Computed values

DFT (r2SCAN) gives C2VW (Pmm2, no. 25) (at the lattice parameters of TaWC2) a calculated band gap of 0.00 eV.
DFT (PBE) gives a sheet of S3SeWZr a formation energy from the elements of -0.98 eV/atom.
DFT (PBEsol) predicts that Pt2CoNiAl4 (P4/mmm) has a formation energy from the elements of -0.79 eV/atom.
DFT (LDA) gives ferruccite (sodium tetrafluoroborate) (-1% isotropic strain within the (001) plane) an average volume per atom of 10.4 A^3/atom. As measured, unstrained NaBF4 (Cmcm) has a volume of 12.11 Å³/atom (diffraction).
DFT (PBEsol) gives HfO4V (P21/c, no. 14) (uniaxially strained by +1.6% along [010], zero transverse strain) a calculated band gap of 0.00 eV.
DFT (LDA) gives Fe2S5Se5Ta4 (Cm, no. 8) (spin-restricted) (remark: doubtful: it includes the strain energy of another functional's geometry) a total energy with respect to the ferromagnetically initialised solution of -23.50 meV per Fe atom.
HSE06@PBE predicts that Mo2S7SeW2 (P3m1, no. 156) (-1% isotropic strain within the (0001) plane) has a calculated direct band gap of 1.795 eV.
DFT (PBE) gives Al5BGa2N8 (P3m1, no. 156) an average volume per atom of 10.4 A^3/atom.
PBE+U predicts that FeGe2O6Sr (C2/c, no. 15) has a total magnetic moment per atom of 0.40 μ_B/atom.
HSE06@PBE predicts that S8Sn3Zr (R-3m, no. 166) has a calculated band gap of 1.49 eV.
hybrid DFT (HSE06) predicts that Ga4Al2P3Sb3 (P-4m2) (P-4m2 order with 22% unlike pairs) has a calculated band gap of 1.00 eV.
DFT (LDA) gives Ba3O4Sr (Pm-3m, no. 221) (shear strain of +0.75% between the [110] and [001] directions) an energy relative to the unstrained structure of 0.127 meV per atom and a shearing stress of 0.291 GPa.